Relaxed structures from a DFT study of interstitial Fe in Al2O3 (R-3c)

They can include metastable forms and reference structures, such as a clean host or a free molecule. Learned potentials proposed many of the starting structures, and made any amorphous part.

A periodic cell (Al32FeO48, charge -3, atomic moments summing to 1.1 μB), relaxed in r2SCAN with forces of up to 0.42 eV/Å left:
81
Lattice="-4.7595 -8.2436 0 -9.5189 0 0 -4.7595 -2.7479 -8.6638" pbc="T T T"
Al -11.913 -4.103 -8.47
Al -9.571 -8.255 -8.432
Al -14.296 -8.197 -8.374
Al -7.145 -4.182 -8.313
O -8.628 -9.667 -7.668
O -13.373 -9.627 -7.635
O -11.185 -8.377 -7.586
O -15.938 -8.348 -7.614
O -8.832 -6.765 -7.615
O -11.043 -5.494 -7.638
O -6.189 -5.535 -7.608
O -13.548 -4.221 -7.599
O -8.905 -4.221 -7.649
O -11.181 -2.638 -7.607
O -13.607 -6.719 -7.524
O -6.415 -2.672 -7.546
Al -11.957 -6.884 -6.765
Al -4.767 -2.752 -6.752
Al -9.516 -2.734 -6.759
Al -7.193 -6.889 -6.619
Al -9.587 -5.453 -6.422
Al -16.634 -9.687 -6.328
Al -11.89 -9.606 -6.316
Al -14.322 -5.502 -6.239
O -7.802 -5.328 -5.787
O -7.877 -8.306 -5.638
O -15.004 -9.717 -5.453
O -12.694 -8.156 -5.457
O -10.595 -6.926 -5.546
O -10.32 -3.943 -5.457
O -10.242 -9.724 -5.43
O -15.235 -6.857 -5.391
O -12.675 -5.591 -5.432
O -5.478 -3.991 -5.422
O -12.832 -2.757 -5.447
O -8.075 -2.714 -5.447
Al -9.402 -8.205 -4.677
Al -14.313 -8.219 -4.585
Al -11.951 -4.119 -4.578
Al -7.138 -4.14 -4.608
Fe -9.096 -6.033 -4.338
Al -11.84 -6.883 -4.089
Al -9.532 -2.722 -4.118
Al -4.776 -2.697 -4.108
Al -7.209 -6.884 -3.666
O -11.059 -8.297 -3.258
O -13.559 -6.979 -3.264
O -11.362 -5.316 -3.266
O -3.891 -4.057 -3.26
O -8.553 -4.021 -3.266
O -11.171 -2.844 -3.261
O -6.402 -2.821 -3.265
O -8.797 -1.256 -3.267
O -6.178 -8.323 -3.225
O -6.331 -5.29 -3.224
O -3.994 -1.252 -3.244
Al -4.728 -5.473 -2.419
Al -7.152 -1.366 -2.429
Al -9.434 -5.576 -2.264
Al -2.379 -1.425 -2.321
O -8.04 -6.942 -2.106
Al -9.473 -8.164 -2.028
Al -11.893 -4.148 -1.954
Al -14.279 -8.257 -1.935
Al -7.126 -4.062 -1.931
O -12.638 -8.336 -1.095
O -5.509 -6.768 -1.101
O -12.851 -5.503 -1.104
O -10.269 -4.233 -1.098
O -5.486 -4.215 -1.089
O -3.098 -2.752 -1.081
O -7.88 -2.577 -1.105
O -10.395 -1.407 -1.085
O -5.692 -1.357 -1.131
O -10.275 -6.754 -1.028
O -3.108 -0.424 -0.901
O -8.055 -5.163 -0.836
Al -7.27 -6.908 -0.448
Al -11.924 -6.846 -0.258
Al -4.758 -2.727 -0.32
Al -9.518 -2.758 -0.24

A periodic cell (Al32FeO48, net moment 2 μB), relaxed in HSE06 with forces of up to 0.10 eV/Å left:
81
Lattice="-4.7595 -8.2436 0 -9.5189 0 0 -4.7595 -2.7479 -8.6638" pbc="T T T"
Al -9.525 -8.256 -8.428
Al -11.905 -4.112 -8.428
Al -7.128 -4.124 -8.427
Al -14.278 -8.245 -8.338
O -13.354 -9.625 -7.572
O -8.601 -9.616 -7.577
O -15.936 -8.356 -7.571
O -11.178 -8.369 -7.594
O -13.546 -6.753 -7.573
O -8.776 -6.757 -7.615
O -10.983 -5.512 -7.616
O -6.2 -5.498 -7.596
O -13.544 -4.231 -7.575
O -8.799 -4.224 -7.614
O -11.177 -2.622 -7.594
O -6.41 -2.642 -7.576
Al -11.907 -6.89 -6.735
Al -7.119 -6.868 -6.736
Al -9.531 -2.736 -6.735
Al -4.758 -2.749 -6.733
Al -9.524 -5.5 -6.458
Al -16.663 -9.62 -6.247
Al -11.896 -9.623 -6.248
Al -14.277 -5.493 -6.247
O -10.492 -6.985 -5.468
O -7.732 -5.598 -5.474
O -10.328 -3.91 -5.474
O -15.009 -9.703 -5.416
O -10.25 -9.745 -5.414
O -12.651 -8.151 -5.418
O -7.865 -8.128 -5.423
O -15.171 -6.885 -5.417
O -12.623 -5.617 -5.422
O -5.475 -4.007 -5.413
O -8.069 -2.751 -5.421
O -12.831 -2.741 -5.413
Al -9.509 -8.27 -4.571
Al -14.278 -8.245 -4.569
Al -11.924 -4.12 -4.572
Al -7.123 -4.104 -4.572
Fe -9.502 -5.489 -4.327
Al -11.915 -6.89 -4.091
Al -7.113 -6.875 -4.092
Al -9.526 -2.724 -4.09
Al -4.759 -2.749 -4.094
O -6.206 -8.254 -3.25
O -8.787 -1.247 -3.251
O -10.97 -8.244 -3.243
O -8.712 -7.094 -3.194
O -13.562 -6.986 -3.25
O -11.297 -5.398 -3.195
O -6.416 -5.377 -3.242
O -3.864 -4.111 -3.247
O -8.541 -3.996 -3.187
O -11.171 -2.867 -3.241
O -6.383 -2.842 -3.246
O -4.028 -1.295 -3.246
Al -4.762 -5.501 -2.416
Al -7.141 -1.372 -2.417
Al -2.375 -1.375 -2.416
Al -9.523 -5.499 -2.2
Al -9.507 -8.262 -1.929
Al -14.279 -8.245 -1.93
Al -11.919 -4.126 -1.929
Al -7.134 -4.104 -1.927
O -12.628 -8.353 -1.088
O -7.861 -8.373 -1.068
O -5.494 -6.763 -1.087
O -12.836 -5.497 -1.069
O -5.492 -4.242 -1.091
O -7.859 -2.624 -1.067
O -3.102 -2.639 -1.091
O -10.436 -1.378 -1.087
O -5.684 -1.37 -1.091
O -10.239 -6.775 -1.048
O -8.057 -5.485 -1.048
O -10.264 -4.238 -1.047
Al -4.759 -2.75 -0.323
Al -11.911 -6.872 -0.235
Al -7.133 -6.883 -0.235
Al -9.513 -2.739 -0.235

A periodic cell (Al32FeO48, charge -1, net moment 3 μB), relaxed in HSE06 with forces of up to 0.21 eV/Å left:
81
Lattice="-4.7595 -8.2436 0 -9.5189 0 0 -4.7595 -2.7479 -8.6638" pbc="T T T"
Al -9.545 -8.259 -8.452
Al -11.914 -4.108 -8.463
Al -7.133 -4.138 -8.393
Al -14.289 -8.234 -8.292
O -11.01 -5.497 -7.664
O -8.848 -4.223 -7.66
O -8.613 -9.65 -7.645
O -13.359 -9.632 -7.565
O -15.932 -8.358 -7.592
O -11.18 -8.38 -7.595
O -8.8 -6.771 -7.635
O -6.2 -5.503 -7.604
O -13.546 -4.225 -7.592
O -11.169 -2.655 -7.582
O -6.412 -2.647 -7.559
O -13.596 -6.728 -7.53
Al -11.949 -6.868 -6.791
Al -4.759 -2.749 -6.75
Al -7.146 -6.883 -6.691
Al -9.504 -2.765 -6.736
Al -9.536 -5.502 -6.475
Al -16.624 -9.688 -6.308
Al -11.894 -9.614 -6.264
Al -14.312 -5.489 -6.234
O -7.802 -5.402 -5.69
O -7.801 -8.261 -5.578
O -10.604 -6.899 -5.587
O -14.995 -9.764 -5.426
O -10.232 -9.718 -5.435
O -12.688 -8.156 -5.429
O -15.234 -6.859 -5.397
O -12.67 -5.598 -5.413
O -10.254 -4.046 -5.435
O -5.464 -3.981 -5.42
O -12.814 -2.763 -5.431
O -8.062 -2.741 -5.41
Al -9.433 -8.183 -4.745
Al -14.325 -8.237 -4.582
Al -11.922 -4.136 -4.581
Al -7.105 -4.121 -4.607
Fe -9.309 -5.853 -4.244
Al -11.916 -6.905 -4.121
Al -9.51 -2.731 -4.088
Al -4.745 -2.697 -4.099
Al -7.268 -6.937 -3.916
O -13.57 -6.985 -3.26
O -6.408 -5.344 -3.264
O -3.848 -4.102 -3.26
O -11.161 -2.877 -3.259
O -6.397 -2.828 -3.264
O -8.79 -1.252 -3.255
O -6.212 -8.292 -3.243
O -10.978 -8.217 -3.242
O -11.218 -5.398 -3.244
O -8.58 -4.076 -3.209
O -3.999 -1.24 -3.242
O -8.433 -6.892 -2.507
Al -4.772 -5.492 -2.443
Al -2.376 -1.402 -2.376
Al -7.13 -1.341 -2.437
Al -9.47 -5.475 -2.089
Al -14.285 -8.249 -1.936
Al -9.493 -8.225 -1.929
Al -11.911 -4.141 -1.948
Al -7.128 -4.082 -1.931
O -12.632 -8.342 -1.096
O -5.527 -6.758 -1.114
O -12.848 -5.504 -1.108
O -5.485 -4.23 -1.116
O -3.102 -2.678 -1.105
O -7.877 -2.604 -1.097
O -10.42 -1.389 -1.089
O -5.69 -1.362 -1.124
O -7.843 -8.476 -0.972
O -10.277 -6.749 -0.987
O -10.283 -4.213 -1.048
O -8.045 -5.301 -0.861
Al -7.182 -6.878 -0.277
Al -4.762 -2.739 -0.339
Al -11.926 -6.854 -0.246
Al -9.521 -2.733 -0.226

A periodic cell (Al32FeO48, charge -2, net moment 2 μB), relaxed in HSE06 with forces of up to 0.16 eV/Å left:
81
Lattice="-4.7595 -8.2436 0 -9.5189 0 0 -4.7595 -2.7479 -8.6638" pbc="T T T"
Al -11.912 -4.103 -8.469
Al -9.563 -8.266 -8.447
Al -14.295 -8.201 -8.321
Al -7.121 -4.178 -8.33
O -11.023 -5.501 -7.663
O -8.615 -9.652 -7.649
O -13.366 -9.633 -7.627
O -15.943 -8.354 -7.598
O -11.18 -8.38 -7.592
O -8.812 -6.774 -7.637
O -6.197 -5.529 -7.596
O -13.548 -4.22 -7.598
O -8.868 -4.241 -7.644
O -6.408 -2.665 -7.553
O -11.178 -2.644 -7.597
O -13.602 -6.713 -7.525
Al -11.944 -6.881 -6.79
Al -9.515 -2.749 -6.756
Al -4.765 -2.748 -6.752
Al -7.166 -6.886 -6.647
Al -9.562 -5.495 -6.475
Al -16.654 -9.657 -6.308
Al -11.885 -9.61 -6.315
Al -14.314 -5.496 -6.239
O -7.848 -5.421 -5.689
O -7.875 -8.236 -5.579
O -10.565 -6.915 -5.58
O -12.69 -8.15 -5.451
O -10.278 -4.008 -5.453
O -15.012 -9.736 -5.445
O -10.235 -9.712 -5.426
O -15.231 -6.855 -5.416
O -12.665 -5.6 -5.442
O -5.483 -3.989 -5.425
O -12.826 -2.752 -5.439
O -8.072 -2.726 -5.446
Al -9.454 -8.164 -4.662
Al -14.346 -8.214 -4.592
Al -11.938 -4.132 -4.59
Al -7.137 -4.131 -4.613
Fe -9.356 -5.804 -4.25
Al -11.916 -6.898 -4.125
Al -9.521 -2.717 -4.11
Al -4.761 -2.692 -4.109
Al -7.345 -6.89 -3.712
O -11.01 -8.246 -3.265
O -13.582 -6.981 -3.275
O -11.301 -5.372 -3.306
O -6.39 -5.316 -3.254
O -3.873 -4.087 -3.28
O -11.161 -2.871 -3.27
O -6.391 -2.81 -3.266
O -8.797 -1.242 -3.272
O -6.219 -8.302 -3.239
O -8.547 -4.017 -3.245
O -3.996 -1.239 -3.234
Al -4.757 -5.482 -2.443
Al -7.139 -1.336 -2.442
Al -2.369 -1.443 -2.338
O -8.083 -6.947 -2.099
Al -9.338 -5.549 -2.138
Al -11.878 -4.183 -1.973
Al -14.288 -8.256 -1.946
Al -9.452 -8.22 -1.945
Al -7.11 -4.035 -1.935
O -12.631 -8.331 -1.107
O -5.516 -6.767 -1.112
O -12.844 -5.523 -1.123
O -10.262 -4.244 -1.079
O -5.476 -4.225 -1.115
O -3.081 -2.766 -1.107
O -7.872 -2.568 -1.109
O -10.395 -1.41 -1.091
O -5.684 -1.359 -1.126
O -10.258 -6.758 -1.024
O -3.102 -0.426 -0.905
O -8.034 -5.156 -0.822
Al -7.254 -6.91 -0.439
Al -11.917 -6.853 -0.258
Al -4.736 -2.74 -0.349
Al -9.51 -2.753 -0.242

A periodic cell (Al32FeO48, charge -3, net moment 1 μB), relaxed in HSE06 with forces of up to 0.13 eV/Å left:
81
Lattice="-4.7595 -8.2436 0 -9.5189 0 0 -4.7595 -2.7479 -8.6638" pbc="T T T"
Al -11.912 -4.099 -8.476
Al -9.562 -8.251 -8.434
Al -14.302 -8.194 -8.358
Al -7.139 -4.188 -8.319
O -8.627 -9.665 -7.673
O -13.367 -9.623 -7.633
O -11.184 -8.381 -7.588
O -15.944 -8.344 -7.612
O -8.83 -6.76 -7.62
O -11.038 -5.489 -7.647
O -6.2 -5.531 -7.594
O -13.553 -4.218 -7.602
O -8.893 -4.225 -7.644
O -6.418 -2.664 -7.556
O -11.181 -2.634 -7.611
O -13.608 -6.714 -7.526
Al -11.951 -6.876 -6.774
Al -4.77 -2.751 -6.757
Al -9.518 -2.732 -6.762
Al -7.197 -6.891 -6.613
Al -9.592 -5.448 -6.418
Al -16.643 -9.681 -6.331
Al -11.893 -9.604 -6.305
Al -14.325 -5.502 -6.241
O -7.859 -5.372 -5.736
O -7.893 -8.298 -5.646
O -10.581 -6.923 -5.561
O -15.01 -9.711 -5.453
O -12.696 -8.149 -5.46
O -12.675 -5.594 -5.45
O -10.317 -3.935 -5.479
O -12.839 -2.761 -5.452
O -8.075 -2.716 -5.452
O -10.243 -9.73 -5.432
O -15.235 -6.854 -5.408
O -5.496 -3.996 -5.425
Al -9.4 -8.228 -4.666
Al -14.33 -8.208 -4.589
Al -7.159 -4.151 -4.602
Al -11.945 -4.127 -4.596
Fe -9.182 -6.053 -4.297
Al -11.858 -6.894 -4.106
Al -9.535 -2.717 -4.121
Al -4.778 -2.712 -4.109
Al -7.258 -6.869 -3.619
O -11.073 -8.297 -3.266
O -13.567 -6.977 -3.272
O -11.326 -5.328 -3.324
O -3.882 -4.072 -3.274
O -8.549 -3.999 -3.267
O -11.171 -2.848 -3.269
O -6.396 -2.817 -3.261
O -8.806 -1.249 -3.27
O -6.194 -8.311 -3.223
O -6.339 -5.289 -3.22
O -3.997 -1.263 -3.248
Al -4.725 -5.474 -2.423
Al -7.155 -1.359 -2.432
Al -2.382 -1.438 -2.319
Al -9.338 -5.558 -2.204
Al -9.475 -8.149 -2.037
O -8.015 -6.947 -2.038
Al -11.87 -4.169 -1.982
Al -14.282 -8.258 -1.941
Al -7.107 -4.04 -1.93
O -12.638 -8.331 -1.1
O -5.499 -6.763 -1.101
O -12.836 -5.51 -1.123
O -10.263 -4.231 -1.094
O -5.475 -4.215 -1.091
O -3.085 -2.776 -1.093
O -7.876 -2.567 -1.106
O -10.393 -1.409 -1.084
O -5.691 -1.352 -1.13
O -10.259 -6.747 -1.016
O -3.112 -0.45 -0.901
O -8.044 -5.135 -0.827
Al -7.243 -6.921 -0.405
Al -11.916 -6.846 -0.264
Al -4.743 -2.723 -0.327
Al -9.517 -2.755 -0.24

A periodic cell (Al32FeO48, charge -4), relaxed in HSE06 with forces of up to 0.23 eV/Å left:
81
Lattice="-4.7595 -8.2436 0 -9.5189 0 0 -4.7595 -2.7479 -8.6638" pbc="T T T"
Al -9.531 -8.253 -8.402
Al -14.233 -8.242 -8.348
Al -11.912 -4.159 -8.348
Al -7.154 -4.296 -8.218
O -15.375 -5.611 -7.943
O -8.986 -4.099 -7.769
O -13.359 -9.629 -7.583
O -15.911 -8.391 -7.551
O -13.41 -6.853 -7.56
O -8.757 -6.817 -7.558
O -6.402 -2.697 -7.564
O -8.603 -9.596 -7.536
O -11.156 -8.41 -7.549
O -10.932 -5.534 -7.505
O -11.212 -2.62 -7.531
O -13.435 -4.122 -7.44
Al -7.015 -6.841 -6.805
Al -11.85 -6.889 -6.71
Al -9.554 -2.74 -6.746
Al -4.744 -2.737 -6.691
Al -14.176 -5.496 -6.466
O -7.44 -5.105 -6.51
Al -11.912 -9.549 -6.258
Al -16.694 -9.574 -6.201
Al -9.361 -5.604 -6.181
O -15.177 -6.775 -5.544
O -8.099 -2.603 -5.505
O -10.276 -9.759 -5.395
O -15.049 -9.633 -5.39
O -12.698 -8.121 -5.403
O -7.907 -8.098 -5.408
O -10.518 -7.039 -5.414
O -12.604 -5.603 -5.414
O -5.421 -4.01 -5.42
O -10.317 -3.879 -5.401
O -12.833 -2.697 -5.351
Al -7.201 -4.144 -5.041
Al -14.387 -8.089 -4.568
Al -11.925 -4.109 -4.568
Al -9.53 -8.312 -4.518
Al -11.913 -6.933 -4.099
Fe -9.001 -4.827 -4.087
Al -9.561 -2.56 -4.068
Al -4.821 -2.833 -4.046
Al -7.432 -6.582 -3.909
O -6.276 -8.171 -3.269
O -11.179 -5.439 -3.271
O -11.276 -2.831 -3.25
O -8.795 -1.105 -3.289
O -11.051 -8.334 -3.228
O -13.536 -6.938 -3.23
O -3.826 -4.16 -3.217
O -6.438 -2.876 -3.219
O -4.075 -1.409 -3.188
O -8.885 -7.323 -3.08
O -6.208 -5.533 -3.11
O -9.001 -3.44 -2.626
Al -7.379 -4.319 -2.423
Al -7.19 -1.448 -2.35
Al -2.388 -1.337 -2.377
Al -4.706 -5.494 -2.297
Al -9.545 -5.782 -2.248
Al -14.273 -8.212 -1.957
Al -11.914 -4.16 -1.938
Al -9.547 -8.423 -1.841
O -10.41 -1.371 -1.23
O -7.851 -8.422 -1.061
O -12.647 -8.335 -1.061
O -12.786 -5.551 -1.06
O -5.732 -1.448 -1.065
O -10.269 -6.934 -1.004
O -5.457 -6.823 -0.991
O -8.067 -5.584 -1.028
O -10.357 -4.505 -1.038
O -5.416 -4.285 -1.016
O -3.092 -2.7 -1.009
O -7.799 -2.56 -0.929
Al -9.527 -2.895 -0.813
Al -7.132 -6.956 -0.226
Al -11.906 -6.918 -0.189
Al -4.804 -2.789 -0.208

A periodic cell (Al32FeO48, charge +5, net moment 3 μB), relaxed in HSE06:
81
Lattice="-4.7595 -8.2436 0 -9.5189 0 0 -4.7595 -2.7479 -8.6638" pbc="T T T"
Al -9.508 -8.268 -8.432
Al -11.916 -4.124 -8.428
Al -7.145 -4.107 -8.44
Al -14.292 -8.241 -8.245
O -8.755 -6.756 -7.658
O -11.003 -5.543 -7.656
O -8.827 -4.194 -7.655
O -8.592 -9.617 -7.578
O -11.145 -8.321 -7.554
O -13.561 -4.235 -7.59
O -6.421 -2.626 -7.568
O -13.326 -9.594 -7.542
O -15.938 -8.396 -7.54
O -13.591 -6.731 -7.535
O -6.266 -5.479 -7.542
O -11.172 -2.679 -7.544
Al -11.957 -6.857 -6.772
Al -7.133 -6.922 -6.78
Al -9.5 -2.704 -6.785
Al -4.761 -2.739 -6.751
Al -9.525 -5.496 -6.629
Al -16.676 -9.629 -6.243
Al -11.909 -9.63 -6.236
Al -14.304 -5.49 -6.239
O -15.016 -9.768 -5.413
O -10.273 -9.75 -5.413
O -12.609 -8.117 -5.41
O -7.879 -8.098 -5.398
O -15.247 -6.856 -5.411
O -10.307 -6.798 -5.378
O -12.614 -5.627 -5.401
O -8.017 -5.518 -5.376
O -10.272 -4.183 -5.378
O -5.476 -4.008 -5.404
O -8.111 -2.769 -5.397
O -12.851 -2.73 -5.405
Al -9.508 -8.349 -4.582
Al -14.296 -8.246 -4.586
Al -12.009 -4.088 -4.582
Al -7.077 -4.051 -4.586
Fe -9.531 -5.497 -4.329
Al -11.985 -6.943 -4.072
Al -7.053 -6.907 -4.076
Al -4.766 -2.749 -4.073
Al -9.554 -2.645 -4.076
O -6.211 -8.265 -3.253
O -10.951 -8.226 -3.261
O -13.585 -6.986 -3.254
O -8.79 -6.812 -3.28
O -11.045 -5.477 -3.282
O -6.448 -5.368 -3.257
O -8.755 -4.197 -3.28
O -11.183 -2.897 -3.26
O -3.815 -4.138 -3.247
O -6.453 -2.877 -3.248
O -8.789 -1.245 -3.245
O -4.046 -1.227 -3.245
Al -4.758 -5.505 -2.419
Al -7.153 -1.365 -2.422
Al -2.386 -1.365 -2.415
Al -9.537 -5.498 -2.029
Al -14.301 -8.256 -1.907
Al -9.562 -8.291 -1.873
Al -11.929 -4.073 -1.878
Al -7.105 -4.137 -1.887
O -12.641 -8.369 -1.09
O -7.89 -8.316 -1.114
O -5.501 -6.76 -1.068
O -12.795 -5.516 -1.116
O -5.471 -4.264 -1.123
O -7.917 -2.674 -1.104
O -3.124 -2.599 -1.119
O -10.47 -1.378 -1.08
O -5.736 -1.401 -1.116
O -10.235 -6.801 -1.003
O -8.059 -5.452 -1.003
O -10.307 -4.239 -1
Al -4.77 -2.754 -0.413
Al -11.917 -6.888 -0.218
Al -7.146 -6.87 -0.23
Al -9.554 -2.727 -0.226

A periodic cell (Al32FeO48, charge -1, net moment 1 μB), relaxed in HSE06:
81
Lattice="-4.7595 -8.2436 0 -9.5189 0 0 -4.7595 -2.7479 -8.6638" pbc="T T T"
Al -11.914 -4.105 -8.457
Al -9.567 -8.271 -8.447
Al -7.111 -4.153 -8.351
Al -14.299 -8.214 -8.323
O -11.017 -5.508 -7.66
O -13.37 -9.638 -7.623
O -8.61 -9.632 -7.618
O -15.947 -8.354 -7.577
O -11.188 -8.376 -7.606
O -8.798 -6.779 -7.624
O -6.217 -5.515 -7.571
O -8.832 -4.254 -7.614
O -13.549 -4.224 -7.589
O -6.4 -2.664 -7.553
O -11.178 -2.642 -7.589
O -13.604 -6.718 -7.534
Al -11.95 -6.894 -6.795
Al -7.147 -6.884 -6.673
Al -9.516 -2.75 -6.749
Al -4.765 -2.747 -6.748
Al -9.568 -5.512 -6.497
Al -16.656 -9.638 -6.28
Al -11.889 -9.619 -6.334
Al -14.305 -5.493 -6.233
O -10.579 -6.946 -5.576
O -7.851 -8.183 -5.484
O -7.839 -5.515 -5.534
O -15.011 -9.739 -5.434
O -10.241 -9.717 -5.427
O -12.691 -8.16 -5.448
O -15.224 -6.859 -5.405
O -12.653 -5.602 -5.429
O -10.276 -4.003 -5.445
O -5.473 -3.99 -5.414
O -12.823 -2.742 -5.425
O -8.067 -2.742 -5.438
Al -9.514 -8.178 -4.661
Al -14.334 -8.227 -4.587
Al -11.929 -4.126 -4.587
Al -7.111 -4.103 -4.589
Fe -9.443 -5.717 -4.341
Al -11.937 -6.905 -4.135
Al -9.513 -2.717 -4.102
Al -4.745 -2.695 -4.105
Al -7.315 -6.891 -3.885
O -6.213 -8.295 -3.251
O -10.962 -8.217 -3.258
O -13.573 -6.984 -3.271
O -11.227 -5.411 -3.286
O -6.406 -5.33 -3.265
O -3.846 -4.107 -3.273
O -11.156 -2.881 -3.262
O -6.383 -2.811 -3.258
O -8.781 -1.245 -3.264
O -8.553 -4.038 -3.224
O -4.003 -1.22 -3.242
Al -4.767 -5.492 -2.445
Al -2.366 -1.424 -2.363
Al -7.127 -1.329 -2.434
O -8.185 -6.95 -2.294
Al -9.379 -5.523 -2.168
Al -11.885 -4.171 -1.957
Al -14.287 -8.256 -1.946
Al -9.456 -8.241 -1.903
Al -7.112 -4.044 -1.928
O -12.627 -8.333 -1.104
O -5.528 -6.767 -1.124
O -12.842 -5.521 -1.116
O -10.267 -4.24 -1.068
O -5.474 -4.23 -1.116
O -3.086 -2.73 -1.109
O -7.868 -2.578 -1.099
O -10.407 -1.404 -1.088
O -5.678 -1.361 -1.112
O -10.256 -6.75 -1.026
O -8.045 -5.214 -0.86
O -3.101 -0.36 -0.922
Al -7.268 -6.889 -0.486
Al -4.734 -2.748 -0.348
Al -11.917 -6.856 -0.247
Al -9.511 -2.748 -0.237

A periodic cell (Al32FeO48, charge +1, net moment 1 μB), relaxed in HSE06 with forces of up to 0.24 eV/Å left:
81
Lattice="-4.7595 -8.2436 0 -9.5189 0 0 -4.7595 -2.7479 -8.6638" pbc="T T T"
Al -9.522 -8.259 -8.433
Al -11.905 -4.116 -8.433
Al -7.125 -4.118 -8.437
Al -14.273 -8.24 -8.308
O -13.345 -9.619 -7.561
O -8.596 -9.617 -7.575
O -15.932 -8.364 -7.561
O -11.162 -8.355 -7.573
O -8.765 -6.759 -7.633
O -13.541 -6.748 -7.559
O -10.977 -5.513 -7.625
O -6.204 -5.492 -7.593
O -13.538 -4.235 -7.576
O -8.799 -4.211 -7.63
O -11.172 -2.643 -7.574
O -6.411 -2.639 -7.578
Al -11.898 -6.876 -6.733
Al -7.113 -6.87 -6.749
Al -4.756 -2.751 -6.744
Al -9.52 -2.734 -6.741
Al -9.492 -5.497 -6.516
Al -11.894 -9.623 -6.251
Al -14.27 -5.494 -6.251
Al -16.664 -9.621 -6.247
O -7.777 -5.585 -5.487
O -15.006 -9.732 -5.414
O -10.251 -9.744 -5.413
O -12.625 -8.139 -5.409
O -7.867 -8.121 -5.418
O -15.179 -6.883 -5.416
O -10.435 -6.905 -5.428
O -12.614 -5.615 -5.409
O -10.284 -4.003 -5.427
O -5.465 -4.006 -5.419
O -8.072 -2.759 -5.418
O -12.829 -2.739 -5.409
Al -14.273 -8.25 -4.573
Al -9.509 -8.289 -4.577
Al -11.944 -4.109 -4.562
Al -7.098 -4.101 -4.59
Fe -9.519 -5.497 -4.332
Al -11.939 -6.894 -4.073
Al -7.093 -6.886 -4.101
Al -9.529 -2.706 -4.086
Al -4.764 -2.745 -4.089
O -6.209 -8.256 -3.254
O -6.424 -5.38 -3.254
O -6.412 -2.856 -3.254
O -8.786 -1.251 -3.25
O -10.965 -8.236 -3.244
O -13.572 -6.988 -3.245
O -8.753 -6.992 -3.236
O -11.261 -5.409 -3.176
O -8.603 -4.091 -3.234
O -3.858 -4.112 -3.247
O -11.171 -2.873 -3.244
O -4.031 -1.263 -3.249
Al -4.768 -5.5 -2.412
Al -7.144 -1.372 -2.412
Al -2.373 -1.374 -2.416
Al -9.544 -5.497 -2.149
Al -9.517 -8.26 -1.922
Al -14.281 -8.244 -1.92
Al -11.923 -4.125 -1.913
Al -7.138 -4.118 -1.929
O -12.626 -8.355 -1.085
O -7.865 -8.351 -1.089
O -5.498 -6.76 -1.087
O -12.833 -5.503 -1.07
O -5.496 -4.246 -1.104
O -7.876 -2.64 -1.09
O -3.105 -2.631 -1.102
O -10.441 -1.377 -1.088
O -5.692 -1.376 -1.102
O -10.237 -6.783 -1.033
O -8.061 -5.482 -1.038
O -10.271 -4.236 -1.03
Al -4.764 -2.754 -0.354
Al -11.911 -6.877 -0.226
Al -7.132 -6.879 -0.23
Al -9.516 -2.735 -0.23

A periodic cell (Al32FeO48, charge +5, net moment 3 μB), relaxed in DD-RSH-CAM:
81
Lattice="-4.7595 -8.2436 0 -9.5189 0 0 -4.7595 -2.7479 -8.6638" pbc="T T T"
Al -9.524 -8.27 -8.428
Al -11.936 -4.117 -8.429
Al -7.133 -4.103 -8.429
Al -14.291 -8.244 -8.22
O -8.748 -6.761 -7.657
O -11.019 -5.544 -7.657
O -8.827 -4.183 -7.656
O -8.59 -9.617 -7.577
O -13.569 -4.25 -7.577
O -6.433 -2.621 -7.577
O -13.323 -9.584 -7.541
O -15.935 -8.412 -7.539
O -11.149 -8.32 -7.534
O -13.614 -6.736 -7.54
O -6.276 -5.486 -7.535
O -11.168 -2.682 -7.535
Al -11.99 -6.865 -6.805
Al -7.117 -6.941 -6.804
Al -9.486 -2.682 -6.805
Al -4.771 -2.749 -6.771
Al -9.532 -5.496 -6.689
Al -16.68 -9.636 -6.253
Al -11.891 -9.618 -6.253
Al -14.301 -5.48 -6.253
O -15.018 -9.774 -5.413
O -10.268 -9.761 -5.409
O -12.605 -8.113 -5.413
O -7.874 -8.084 -5.39
O -15.251 -6.852 -5.412
O -10.259 -6.788 -5.38
O -12.599 -5.641 -5.39
O -8.048 -5.483 -5.379
O -10.285 -4.222 -5.38
O -5.47 -4.006 -5.409
O -8.121 -2.769 -5.389
O -12.854 -2.727 -5.409
Al -9.499 -8.38 -4.588
Al -14.29 -8.245 -4.573
Al -12.043 -4.085 -4.587
Al -7.051 -4.028 -4.587
Fe -9.531 -5.497 -4.329
Al -12.011 -6.967 -4.071
Al -7.019 -6.91 -4.071
Al -4.772 -2.749 -4.086
Al -9.563 -2.614 -4.07
O -10.941 -8.226 -3.269
O -8.777 -6.772 -3.278
O -11.014 -5.512 -3.279
O -6.463 -5.354 -3.268
O -8.803 -4.206 -3.278
O -11.188 -2.911 -3.268
O -6.208 -8.268 -3.249
O -13.591 -6.988 -3.249
O -3.811 -4.143 -3.246
O -6.457 -2.882 -3.245
O -8.793 -1.233 -3.249
O -4.044 -1.22 -3.245
Al -4.761 -5.514 -2.405
Al -7.171 -1.376 -2.405
Al -2.382 -1.359 -2.405
Al -9.53 -5.499 -1.969
Al -9.576 -8.313 -1.853
Al -14.291 -8.246 -1.887
Al -11.945 -4.053 -1.854
Al -7.072 -4.13 -1.853
O -12.629 -8.374 -1.081
O -7.894 -8.312 -1.123
O -5.493 -6.744 -1.081
O -12.786 -5.509 -1.123
O -5.448 -4.259 -1.118
O -7.913 -2.675 -1.125
O -3.127 -2.583 -1.119
O -10.472 -1.378 -1.081
O -5.739 -1.411 -1.118
O -10.235 -6.811 -1.002
O -8.042 -5.451 -1.001
O -10.314 -4.234 -1.001
Al -4.771 -2.751 -0.438
Al -11.929 -6.891 -0.23
Al -7.125 -6.878 -0.23
Al -9.538 -2.725 -0.23
